First-principles data

rVV10 predicts that TlPbI3 (thallium lead triiodide) [Pm-3m] (at 4 GPa) has a volume per atom of 42.8 A^3/atom. As measured, TlPbI3 (Cmcm) at ambient pressure has a volume of 40.81 Å³/atom (diffraction).